{"formula": "Cu2SnSiCl12", "sg": "P-1", "xc": "r2SCAN", "largest atomic spin magnetic moment [μ_B]": 0.507}
{"formula": "NiFe", "sg": "Pm-3m", "xc": "mBEEF", "enthalpy of formation [eV/atom]": 0.00}
{"formula": "PbZrN2", "sg": "I-42d", "case": "on the lattice of BaZrN2", "xc": "OFR2", "calculated E_g [eV]": 0.88}
{"formula": "C22H12S2", "sg": "#4", "case": "at 6 GPa", "xc": "HSE06+D3(BJ)", "calculated E_g [eV]": 1.58}
{"formula": "anatase-type SnO2", "sg": "I41/amd", "xc": "r²SCAN+rVV10", "cell volume per atom [A^3/atom]": 13.5, "experiment": "SnO2 (P42/mnm): volume 11.92 Å³/atom (diffraction)"}
{"formula": "AlAgSr2", "sg": "#11", "xc": "HSE06", "electronic DOS in a window of about ±0.2 eV centered on the Fermi energy [states/eV per atom]": 0.453}
{"formula": "Cr3Se4", "sg": "#2", "case": "+3% biaxial strain in the (001) plane", "xc": "HSE06", "largest atomic spin magnetic moment [μ_B]": 3.448, "experiment": "unstrained Cr3Se4 (C2/m): ordered moment 3 μB (for Cr, 4.2 K, Cr II site)"}
{"formula": "ordered Pb2Cu2Te0.5S0.5Se2", "sg": "#2", "case": "+1.2% biaxial strain in the (100) plane", "xc": "PBEsol", "cell volume per atom [A^3/atom]": 22.7}
{"formula": "TaZr3Se8", "sg": "#166", "xc": "rVV10", "cell volume per atom [A^3/atom]": 25.7}
{"formula": "TaHf3Se8", "sg": "#166", "xc": "PBEsol", "remark": "doubtful: it includes the strain energy of another functional's geometry", "enthalpy of formation [eV/atom]": -1.17}
{"formula": "AuCeOS", "sg": "#67", "xc": "mBEEF", "electronic DOS in a window of about ±0.2 eV centered on the Fermi energy [states/eV per atom]": 0.412, "electron spin polarization in an energy window around E_F [%]": 95.76, "largest atomic spin magnetic moment [μ_B]": 0.831}
{"formula": "Al2Co8MoTi", "sg": "#156", "xc": "LDA", "electronic DOS in a window of about ±0.4 eV centered on the Fermi energy [states/eV per atom]": 1.332, "electron spin polarization in an energy window around E_F [%]": -4.49, "largest atomic spin magnetic moment [μ_B]": 0.501}
{"formula": "Sr2BaPBi", "sg": "#123", "xc": "M06-SX", "cell volume per atom [A^3/atom]": 40.8}
{"formula": "HfMnAuRh", "sg": "F-43m", "xc": "PBEsol", "cell volume per atom [A^3/atom]": 16.3}
{"formula": "PbNiK2O4", "sg": "#10", "case": "spins alternating (010) planes", "xc": "HSE06", "magnetic moment per atom [μB per atom]": 0.00}
{"formula": "Sn2Ru", "sg": "#140", "xc": "PET-MAD-S 1.6 (machine-learned potential)", "B_0 [GPa]": 111}